Calculated properties

Calculations on α-Li3N with HSE06+D3 yield a calculated minimum direct energy gap of 2.54 eV.

Calculations on Cs3Nb2AsSe11 (space group Cc, no. 9) with LAK yield a V/N of 33.8 Å³ per atom. Experimentally, Cs3Nb2AsSe11 (Cc) has a volume of 31.08 Å³/atom (diffraction).